Simulation summary

formula & space group & system & theory & remark & volume [Å³/atom] & observed \\
\hline
hexagonal diamond Si & P63/mmc & -2.4% biaxial strain in the (11-20) plane & DFT-r2SCAN & - & 19.4 & unstrained Si (Fd-3m): volume 20.02 Å³/atom (298 K, diffraction) \\
GeCl3F3Si & C2/m & at 3 GPa & r2SCAN+D3(BJ) & - & 19.4 & - \\
Ba3OS2 & No. 164 & P3m1 ordering, 33% unlike pairs & DFT-PBEsol & - & 27.6 & - \\
Rb2TeCl4Br2 & No. 139 & - & PET-MAD-S 1.6 (machine-learned potential) & - & 32.2 & - \\
Sr5Bi2OTe & No. 123 & at 1.5 gigapascals & DFT-r2SCAN & - & 32.3 & - \\
LaAuZn & No. 62 & - & PET-OMAD-S (machine-learned potential) & doubtful: it relaxed to a cell whose proportions differ from the given one's by over 8% & 21.9 & - \\
MgCd3Te4 & I-42m & - & DFT-HSE06 & - & 34.9 & - \\
MgHg2Te3 & No. 164 & - & r2SCAN+rVV10 & - & 27.4 & - \\
AgMnTiS4 & Imma & - & DFT-r2SCAN & - & 19.6 & - \\
SrIn4Ge3 & No. 123 & - & SevenNet-0 (machine-learned potential) & - & 27.3 & - \\
Ca3Y & No. 129 & - & PET-OMAD-S (machine-learned potential) & - & 37.7 & - \\
LiMnPO & No. 51 & - & MACE-MPA-0 (machine-learned potential) & - & 14.8 & - \\
Ba2IrO4 & No. 139 & -0.8% biaxial strain parallel to (100) & DFT-HSE06 & - & 15.1 & - \\
Ti2W2Cu3 & No. 156 & - & DFT-PBEsol & - & 13.7 & - \\
ordered ZnTe0.25S0.25Se0.5 & No. 8 & -1.2% [010] uniaxial strain & PET-OMat-S (machine-learned potential) & - & 24.0 & - \\
Mg4Ta2Pd3Pt3 & P4/mmm & - & DFT-r2SCAN & - & 15.7 & - \\
SnSe2 & No. 166 & - & HSE06+D3 & - & 27.2 & SnSe2 (P-3m1): volume 25.64 Å³/atom (diffraction) \\
MoW2Al6 & No. 21 & at 6 gigapascals & DFT-PBEsol & - & 14.6 & - \\
ordered Ta0.5Nb0.5W3 & No. 123 & - & DFT-r2SCAN & - & 16.3 & - \\
HfCuIn & P-62m & - & DFT-PBEsol & - & 17.7 & - \\
SrPd5Ge2 & Immm & at 6 GPa & DFT-PBEsol & - & 16.7 & - \\
Pb2SnZnS4 & No. 6 & at 2 gigapascals & DFT-HSE06 & - & 26.3 & - \\
Zr7Rh6 & No. 166 & - & DFT-PBEsol & - & 17.6 & - \\
RbLiPb2S3 & No. 8 & - & DFT-PBEsol & - & 30.8 & - \\